formula & space group & case & expt. & functional & mean atomic volume [Å³ per atom] \\
\hline
monoclinic NbMoW$_{5}$ & Cm & biaxially strained by -3% in the (001) plane & - & MACE-MPA-0 (machine-learned potential) & 15.9 \\
CoNi3Pd2 & P3m1 & - & - & PBEsol & 12.0 \\
Cu2PbSe2Te & Imm2 & - & - & r²SCAN & 26.0 \\
SrMg3PbN4 & Cm & +1.5% uniaxial strain along [001] & - & PET-OMat-S (machine-learned potential) & 15.2 \\
trigonal CaCd$_{2}$P$_{2}$ & P$\bar{3}$m1 & - & volume 22.28 Å³/atom (diffraction) & PBEsol & 21.7 \\
Hg2STe & R3m & - & - & PBEsol & 29.9 \\
HgS & P63/mmc & - & HgS (F-43m): volume 25.05 Å³/atom (diffraction) & LDA & 23.9 \\
HgGaC4N4S4 & I-4 & - & - & r²SCAN & 21.4 \\